Calculations on LiTi2VN4 (R-3m) (double counting: following, kelvin: 600) with PBEsol+DMFT at 600 K yield a magnetic-ion contribution to the states at the poorer edge of the DMFT gap (0 if there is no gap or a wide band sets it) of 0.00 %.
With DFT-r2SCAN, we obtain for GaTaO2 (Cmcm) a cell volume per atom of 14 Å³ per atom.
With DFT-r2SCAN, we obtain for Sc3Ti3Mn6Ge4Si2 (P-62m) a rigidity modulus of 74 GPa and an elastic modulus (E) of 177 GPa.
Calculations on Mo5O14Cl2 (Cm) with r2SCAN+rVV10 yield a ρ of 4.21 g/cc and an E_coh of 5.42 eV atom⁻¹.
Calculations on Na2BaBeI6 (Cmc21) with DFT-r2SCAN yield a net spin moment of 0.0 μB per atom.
With DFT-r2SCAN, we obtain for W5AuBi (P4mm) an enthalpy of formation of 0.0 eV atom⁻¹.
Calculations on Ba2MgIrO6 (P63mc) with DFT-HSE06 yield a calculated direct gap E_g^dir of 2.04 eV.
Calculations on SnNb2O6 (C2/c) with DFT-r2SCAN yield a cell volume per atom of 13 Å³ per atom. In the lab, it shows a volume of 12.87 Å³/atom (diffraction).
With DFT-r2SCAN, we obtain for SiI4 (I-42m) a net spin moment of 0.0 μB per atom.
With DFT-r2SCAN, we obtain for La2MnIrN4 (P21/c) a max. atomic moment of 1.95 μB, a magnetisation μ_0M of 0.00 T, a magnitude of the spin polarisation of the Fermi-level density of states of 0.00 % and an E(lowest non-FM order) − E(FM) of -5 meV per magnetic atom.
With r2SCAN+U, we obtain for Cr2V2O7 (P-1) a cell volume per atom of 10 Å³ per atom.
With DFT-r2SCAN, we obtain for ordered Zr2.5Ti0.5N (Pmma) an enthalpy of formation of -1.0 eV atom⁻¹.
Calculations on Mn3Pt (P63/mmc) (u: 4.2, j: 0.55, double counting: fixed, bands: r2scan, kelvin: 600) with r2SCAN+DMFT at 600 K with U = 4.2 eV, J = 0.55 eV and a fixed double counting yield a magnetic-ion contribution to the states at the poorer edge of the DMFT gap (0 if there is no gap or a wide band sets it) of 0.00 %.
Calculations on CuMg3SbF5 (Pmn21) with r2SCAN+rVV10 yield a ρ of 4.51 g/cc, an energy above the convex hull of competing phases of 76 meV/atom, an E_coh of 4.56 eV atom⁻¹ and a DOS at E_F of 0.04 per eV per atom.
With SCAN, we obtain for SrCa4O5 (I4/m) a net spin moment of 0.0 μB per atom.
With G0W0@r2SCAN, we obtain for Zn2NI (Pnma) a calculated difference between the direct and fundamental G0W0 band gaps without excitonic effects of 0.05 eV.
Calculations on CsTl2Fe3O6 (P21) (double counting: following, kelvin: 600) with r2SCAN+DMFT at 600 K yield a magnetic-ion contribution to the states at the poorer edge of the DMFT gap (0 if there is no gap or a wide band sets it) of 1 %.
With DFT-r2SCAN, we obtain for Mo4Fe4GeSi3 (Pm) a ρ of 7.96 g/cc, an energy above the convex hull of competing phases of 50 meV/atom, an E_coh of 5.15 eV atom⁻¹ and a DOS at E_F of 0.52 per eV per atom.
Calculations on tetradymite-type Sb2Te2Se (R-3m) with DFT-HSE06 (remark: without spin-orbit coupling) yield a calculated bandgap of 0.3 eV. In the lab, it shows a band gap of 0.34 eV (296 K, optical transmission).
Calculations on Fe9C (P63mc) with DFT-r2SCAN yield a self-consistent anisotropy field B_a at the r2SCAN level of 1.0 T, a κ (magnetic hardness, r2SCAN, self-consistent) of 0.46, an upper bound on (BH)_max from self-consistent r2SCAN of 1136 kJ/m³ and a magnetisation μ_0M computed with the r²SCAN functional of 2.42 T.
With DFT-r2SCAN, we obtain for PdSi6 (P-3m1) a net spin moment of 0.0 μB per atom.
Calculations on Fe5Be6Zn2 (R-3m) with DFT-PBEsol yield a rigidity modulus of 110 GPa and an elastic modulus (E) of 267 GPa.
With HSE06+D3, we obtain for Ti16Os3Cu3Te2 (C2/m) a net spin moment of 0.0 μB per atom.
With r2SCAN+rVV10, we obtain for MgSnO (Pmma) an enthalpy of formation of -1.9 eV atom⁻¹.